| Crystal | Symmetry | Case | Method | Remark | Result | experiment |
|---|---|---|---|---|---|---|
| GeSi3O8 | Pmmm | +0.75% shear strain between [001] and [100] | DFT (PBEsol) | - | energy relative to the unstrained cell 0.283 meV/atom; shear stress 1.462 GPa | - |
| hexagonal Zn$_{3}$VN$_{3}$ | P6$_{3}$/mmc, #194 | - | PET-OMAD-S (machine-learned potential) | - | volume 11.9 Å³ per atom | - |
| orthorhombic KLuTi$_{2}$O$_{6}$ | Amm2, #38 | - | DFT (PBE) | - | volume 12.2 Å³ per atom | - |
| monoclinic In$_{2}$SiGeO$_{7}$ | Cm, #8 | ε = +1.6% along [001], all other strain components zero | DFT (PBEsol) | - | calculated smallest direct gap 2.348 eV | - |
| trigonal SiGe | P3m1, #156 | applied [1$\bar{1}$00]–[0001] shear of +1.5% | HSE06@PBE | - | calculated smallest direct gap 1.121 eV | - |
| HfPtSe$_{4}$ | - | two-dimensional structure | DFT (PBEsol) | - | electron affinity 4.91 eV | - |
| 2H-CuAlO2 | P63/mmc | - | PBE+D3(BJ)+U | - | lowest optical phonon at the zone centre (negative if imaginary) 60.99 cm⁻¹ | - |
| trigonal CrNbHfN$_{3}$ | P3m1, #156 | - | DFT (PBE) | not the ground state | density of states within about 0.4 eV of the Fermi level 0.360 states/eV per atom; largest spin moment on one atom 2.436 μB | - |
| elpasolite (dipotassium sodium hexafluoroaluminate) | - | under biaxial strain of +3% in the (110) plane | DFT (PBEsol) | without LO-TO splitting | highest zone-center phonon 579 cm⁻¹ | unstrained K2NaAlF6 (Fm-3m): highest zone-centre phonon 590 cm⁻¹ (infrared band) |
| trigonal CsRbHfF$_{6}$ | P3m1, #156 | +2% strain applied along the [11$\bar{2}$0] axis | DFT (PBE) | - | energy relative to the unstrained cell 0.594 meV/atom; uniaxial stress, positive in tension 0.477 GPa | - |
| Cs3RbPt2Cl12 | P-4m2 | - | DFT (PBE) | doubtful | hole mass (harmonic mean over directions) 3.637 m_e | - |
| trigonal GaAlN$_{2}$ | P3m1, #156 | under biaxial strain of -2% in the (0001) plane | DFT (PBEsol) | - | strain normal to the (0001) plane 1.016 % | - |